DFT results

## BiBrGa₂ (space group P6̄m2), in the unit cell of Ga₂BiI
rev-vdW-DF2 results
⟨dNN⟩: 2.735 Å
mean Br-site bond distance (CN = 3): 2.808 Å

## Pb2SbNbO6 (space group Amm2), +2.4% biaxial strain in the (001) plane
PBEsol results
theoretical bandgap: 1.74 eV

## HgCl (mercurous chloride) (space group Pm3̄m)
rev-vdW-DF2 results
atomic volume: 23.3 Å³/atom
observed: HgCl (I4/mmm): volume 27.35 Å³/atom (diffraction)

## alpha-LiFeO2-type lithium indium oxide, -1.5% equibiaxial strain in (001)
PBEsol+D3(BJ) results
electron band mass: 0.29 m₀

## GeO₇SnY₂ (space group Cm), under biaxial strain of -2.25% in the (010) plane, other dimensions fixed
LAK results
theoretical direct gap Eg,dir: 4.258 eV

## TiWO5 (space group Amm2), -1.2% biaxial strain in the (001) plane
r²SCAN results
elastic strain energy: 6.794 meV/atom
average of the two in-plane principal stresses (tension taken as positive): -6.736 GPa

## AuCl₆Cs₂Na (space group I4/mmm)
SevenNet-0 (machine-learned potential) results
atomic volume: 33.0 Å³/atom

## FePd (iron palladium) (space group R3̄m)
r²SCAN results
density of states within about 0.2 eV of the Fermi energy: 0.854 states/eV per atom
avg. Fermi velocity vF: 3.973 10⁵ m/s
spin polarisation in the vicinity of the Fermi level: -68.64 %
highest spin moment of any atom: 3.225 μ_B
observed: FePd (CuAuI type, P4/mmm): ordered moment 2.85 μB (for Fe)

## Ga₆HfMn₆ (space group P6/mmm), in the unit cell of HfMn₆Sn₆
r²SCAN results
density of states within about 0.4 eV of the Fermi energy: 0.594 states/eV per atom
spin polarisation in the vicinity of the Fermi level: -29.00 %
highest spin moment of any atom: 3.627 μ_B

## Cd₄SSe₂Te (space group Cm)
LDA results
heat of formation: -0.49 eV/atom

## antiperovskite CMgNi₃
AM05 results
density of states within about 0.2 eV of the Fermi energy: 0.894 states/eV per atom

## AlGeSr (space group P6̄m2)
PBEsol results
density of states within about 0.2 eV of the Fermi energy: 0.408 states/eV per atom
avg. Fermi velocity vF: 5.994 10⁵ m/s